DFT results

Calculations on Ta₂WMoSe₈ (P3m1) with PBE+D3(BJ) yield a ΔH_f of -0.70 eV/atom.
Calculations on BaAl₂HfO₆ (I4̄2m) with DFT (r2SCAN) yield an electron band mass of 1.61 m_0.
With DFT-PBEsol, we obtain for one-dimensional long-period superstructure PdCu₃ (P4/mmm) (external pressure of 4.5 GPa) a cell volume per atom of 11.9 Å³/atom. In the lab, PdCu3 (P4mm) at ambient pressure shows a volume of 12.61 Å³/atom (diffraction).
Calculations on Ga₄Al₂P₃As₃ (Cm) with PBE+D3(BJ) yield a hole eff. mass (directional harmonic avg.) of 0.227 m_0.
Calculations on Ti₂N₂IBr (Pmm2) with SevenNet-0+D3(BJ) (machine-learned potential) yield a softest optical mode frequency at q = 0 (negative if unstable) of 39.84 cm^-1.
Calculations on ZrCl4 (P2/c) (at 2 GPa) with DFT (LDA) (remark: doubtful) yield a hole eff. mass (directional harmonic avg.) of 1.181 m_0.
With PET-OMat-S (machine-learned potential), we obtain for a nanosheet of GeBi₂S₂Te₂ (ε_yy = +3.2%, other strain components zero, y in-plane and ⊥ shortest lattice vector) a total energy per atom referenced to zero strain of 3.423 meV atom⁻¹ and a uniaxial stress (tension positive) of 1.547 N/m.
Calculations on ordered Mg₂Sn₀.₅Ge₀.₅ (P4/mmm) with DFT-PBE yield a cell volume per atom of 24.4 Å³/atom.
Calculations on InScZnO4 (R3m) with DFT (LDA) yield a computed minimum vertical band gap of 1.924 eV.
With PET-OMat-S (machine-learned potential), we obtain for Cd₃SnS₂Te₂ (P4/mmm) a cell volume per atom of 26.2 Å³/atom.
With DFT (r2SCAN), we obtain for a nanosheet of bismuth sulfide (keeping the Bi₂Se₃ lattice) an electron band mass of 0.16 m_0.
With DFT-PBE, we obtain for Ge₂CO₆ (C222) (keeping the Si₂CO₆ lattice) an electron band mass of 0.52 m_0.
With DFT (LDA), we obtain for zinc tin nitride (P6̄m2) (remark: doubtful) a DOS within ~0.2 eV of E_F of 0.265 states/eV per atom.
Calculations on spinel magnesium scandium selenide (Fd3̄m) with DFT-PBEsol yield a volumetric mass density of 4.191 g/cm³, an avg. NN distance r_NN of 2.591 Å, a lattice constant a of 11.09 Å and a ⟨d⟩ from the Se site to its 4 NNs of 2.653 Å. Experiment gives MgSc2Se4 (Fd-3m) a = 11.118 Å (spinel).
Calculations on YAlSe₃ (P6₃/mmc) with PW91 (remark: doubtful: it includes the strain energy of another functional's geometry) yield a relative total energy (Imma phase taken as zero) of -61.16 meV atom⁻¹.
Calculations on AuAg₇InBi (Pm) with LAK yield a cell volume per atom of 22.2 Å³/atom.
With MS2, we obtain for delta1-molybdenum mononitride (remark: doubtful: it includes the strain energy of another functional's geometry) a relative total energy (P63mc phase taken as zero) of 129.7 meV atom⁻¹.
With rVV10, we obtain for a sheet of In5GaSe6 (+4.8% biaxial strain in its plane) an ionization potential (IP) of 5.82 eV.
With GFN1-xTB (tight binding), we obtain for In4P2AsSb (P-4m2) a cell volume per atom of 28.7 Å³/atom.
Calculations on Ta₂MoN₃ (P6̄) with DFT-PBE yield a DOS within ~0.2 eV of E_F of 0.439 states/eV per atom.
With DFT-PBE, we obtain for PtFeNiAl (F4̄3m) a cell volume per atom of 13.3 Å³/atom.
Calculations on YGaAlN₃ (Cm) (+3% uniaxial deformation along [100], cell otherwise fixed) with mBJ (remark: doubtful) yield a hole eff. mass (directional harmonic avg.) of 1.415 m_0.
Calculations on Ca₃PbO (Pm3̄m) (keeping the Ba₃PbO lattice) with WC yield an incompressibility of 6 GPa.
Calculations on zirconium thallium carbide (P6₃/mmc) (+3% biaxial strain parallel to (112̄0)) with PET-OMAD-S (machine-learned potential) yield a cell volume per atom of 18.8 Å³/atom.